Computed values

Zn₂PdK₂Cl₈ [C2/m]
functional: DFT (PBEsol)
lattice constant a: 11.66 Å
lattice constant b: 6.534 Å
lattice constant c: 10.79 Å
density: 2.711 g/cm³
mean distance to the nearest neighbour: 2.355 Å
β of the conventional cell: 116.7 °

β-magnesium molybdate [C2/m], cadmium replacing magnesium (Cd(Mg)) (site 2 of 2), 1 in every 8 substituted
functional: HSE06 hybrid DFT
lattice constant a: 10.43 Å
lattice constant b: 9.335 Å
lattice constant c: 7.070 Å
mean distance from the doped site to its 6 nearest neighbours: 2.252 Å
change in volume per atom: 2.244 %

silver aluminum ditelluride [I4̄2d]
functional: r2SCAN meta-GGA
lattice constant a: 6.378 Å
lattice constant c: 12.09 Å
expt.: a = 6.29, c = 11.83 Å (chalcopyrite)

GaBNP, nanosheet
functional: r2SCAN meta-GGA
lattice constant a: 3.238 Å
lattice constant b: 5.634 Å
height between the outermost atoms: 3.273 Å

La2Zr2O7 [Fd-3m], Eu substituting for La, 1 in 8
functional: DFT (PBEsol)
lattice constant a: 10.71 Å
mean distance from the doped site to its 8 nearest neighbours: 2.500 Å
change in volume per atom: -0.635 %

Ca2IrNi4Sb3 [C222], Ge substituting for Sb (4-fold site), 1 in 9
functional: r2SCAN meta-GGA
lattice constant a: 5.914 Å
lattice constant b: 5.927 Å
lattice constant c: 10.38 Å
mean distance from the doped site to its 4 nearest neighbours: 2.397 Å
change in volume per atom: -1.198 %

pyrite platinum dinitride, vanadium replacing platinum, 1 in every 8 substituted
functional: r2SCAN meta-GGA
lattice constant a: 4.834 Å
mean distance from the doped site to its 6 nearest neighbours: 2.077 Å
change in volume per atom: 0.350 %

Rh₄FeZrMg₂ [P4/mmm], calcium replacing magnesium (Ca(Mg)) (site 2 of 2), 1 in every 8 substituted
functional: r2SCAN meta-GGA
lattice constant a: 4.413 Å
lattice constant c: 6.256 Å
mean distance from the doped site to its 8 nearest neighbours: 2.802 Å
change in volume per atom: 1.740 %

CaCu2AlS4 [I-42m], Ga substituting for Al, 1 in 4
functional: r2SCAN meta-GGA
lattice constant a: 6.316 Å
lattice constant c: 7.538 Å
mean distance from the doped site to its 4 nearest neighbours: 2.266 Å
change in volume per atom: 0.026 %

FeMnSc₂CGe₂ [Cm]
functional: DFT (PBEsol)
lattice constant a: 10.19 Å
lattice constant b: 3.664 Å
lattice constant c: 6.489 Å
density: 6.019 g/cm³
mean distance to the nearest neighbour: 2.105 Å
β of the conventional cell: 125.4 °

ZnAu₂Sc [Fm3̄m]
functional: r2SCAN meta-GGA
lattice constant a: 6.526 Å

Zr₃S₂Se₄ [P3m1], phosphorus replacing sulfur (P(S)) (site 2 of 2), with 25% phosphorus
functional: r2SCAN+D3(BJ)
lattice constant a: 3.749 Å
lattice constant c: 18.05 Å
mean distance from the doped site to its 3 nearest neighbours: 2.604 Å
change in volume per atom: -0.759 %

W₅Nb₂C₂N₅ [P6̄m2], phosphorus replacing nitrogen (P(N)) (site 3 of 3), with 20% phosphorus
functional: r2SCAN meta-GGA
lattice constant a: 2.950 Å
lattice constant c: 20.46 Å
mean distance from the doped site to its 6 nearest neighbours: 2.412 Å
change in volume per atom: 5.373 %

IrAsTe [P2₁/c]
functional: r2SCAN meta-GGA
lattice constant a: 6.435 Å
lattice constant b: 6.203 Å
lattice constant c: 6.415 Å
density: 10.57 g/cm³
mean distance to the nearest neighbour: 2.526 Å
β of the conventional cell: 104.3 °
expt.: IrAsTe (pyrite type, Pa-3): density = 11.19 g/cm³ (298 K, X-ray density)

CoFeSi [Pnma]
functional: r2SCAN meta-GGA
lattice constant a: 4.859 Å
lattice constant b: 3.822 Å
lattice constant c: 7.127 Å
density: 7.170 g/cm³
mean distance to the nearest neighbour: 2.345 Å
mean distance from Si to its 10 nearest neighbours: 2.452 Å
expt.: a = 4.942, b = 3.776, c = 7.172 Å (powder, Guinier X-ray diffraction, on the paper's own axes)

CuAuCaGe₂ [I4̄m2]
functional: r2SCAN meta-GGA
lattice constant a: 4.253 Å
lattice constant c: 10.42 Å
density: 7.854 g/cm³
mean distance to the nearest neighbour: 2.642 Å
shortest distance between two atoms: 2.446 Å